1. Cd1 Na4 P2 [Cc]: r2SCAN+rVV10 K_0 37 GPa
2. KCdCl3 [Pnma], gap: HSE06, wavelength: 589, thickness: 500: r2SCAN+rVV10 with independent particles and HSE06's gap, at long wavelengths independent-particle refractive index in the long-wavelength limit 1.76, static birefringence Δn (IPA) 0.018; vs measured: refractive index = 1.7 (powder, at 589 nm, least principal value, grain immersion in white light)
3. Co8As [I4/mmm]: r2SCAN formation energy from the elements 0.1 eV atom⁻¹
4. Au6 Bi2 Ca1 [P-3m1]: PBEsol total magnetic moment per atom 0.0 μ_B/atom
5. O6 Sc2 W1 [P2/c]: r2SCANh computed minimum direct energy gap 4.51 eV, density ρ 6.31 g/cm^3
6. BaV2O6 [C2/m]: HSE06 computed minimum direct energy gap 4.51 eV, bandgap calculated with spin–orbit coupling (SOC) 4.46 eV
7. Co4 Nb1 Si4 V3 [P-43m]: HSE06 computed minimum direct energy gap 1.77 eV
8. Co2 In1 P1 [Pmmn]: r2SCAN shear modulus 79 GPa, elastic modulus 202 GPa